- Mg3CdZn2S6 (Pm, no. 6): SevenNet-0 (machine-learned potential) volume per atom 23 A^3/atom
- FeCoO2 (P3m1, no. 156), +1.5% [0001] uniaxial strain, lateral dimensions fixed: PBEsol mean nearest-neighbour (NN) spacing 2.107 angstrom, shortest bond length from Co to its first coordination sphere 2.093 angstrom, distance from Co to its farthest first-shell neighbor 2.136 angstrom
- rocksalt ZnS: LDA volume per atom 15 A^3/atom [measured: ZnS (10-layer polytype, P63mc): volume = 19.76 Å³/atom (diffraction)]
- W4GaS8 (F-43m, no. 216): PBE volume per atom 18 A^3/atom
- WMoO6 (P21): r2SCAN (remark: doubtful) electron effective mass m* 0.57 m₀
- In2AlAsSb2 (P3m1, no. 156), +3% biaxial strain in (0001), no Poisson relaxation: WC theoretical bandgap 0.0 eV
- TiSn2N4 (I-42d, no. 122): PBE volume per atom 15 A^3/atom
- LiLaCu4Ge4 (P4mm): PBEsol density 6.754 g/cm^3, mean nearest-neighbour (NN) spacing 2.530 angstrom, cell length a 4.127 angstrom, c-axis lattice parameter 9.970 angstrom, d_avg (Cu site to first-shell neighbours) 2.435 angstrom
- GaAl4P3As2 (Imm2), +3% biaxial strain in the (001) plane: PBE electron effective mass m* 0.41 m₀
- Ba2TiRuO6 (P4/mmm): PBEsol volume per atom 13 A^3/atom
- ScSbSe3, sheet: HSEsol theoretical smallest valence-to-conduction band gap at the same k-point 1.801 eV
- ordered Si0.5Sn0.5 (P6_3mc, no. 186): PBE volume per atom 28 A^3/atom
- lanarkite (Pb2SO5): PW91 volume per atom 16 A^3/atom [measured: volume = 15.39 Å³/atom (diffraction)]
- CaHg2Sb2 (I4/mmm, no. 139), P = 4 GPa: PBEsol density of electronic states g(E) within roughly 0.2 eV on either side of the Fermi level 0.456 states/eV per atom
- GeC (Cm, no. 8), uniaxially strained by +2.4% along [010]: GFN1-xTB (tight binding) density of electronic states g(E) within roughly 0.2 eV on either side of the Fermi level 0.178 states/eV per atom, strain energy 5.538 meV atom⁻¹, uniaxial stress (tension positive) 5.464 GPa
- PdIr (R-3m, no. 166), biaxial ε∥ = +2.4%, (0001) plane: PW91 (remark: doubtful: the average over energy may be far from the value at the Fermi level itself, and can even change the other way) density of electronic states g(E) within roughly 0.2 eV on either side of the Fermi level 1.181 states/eV per atom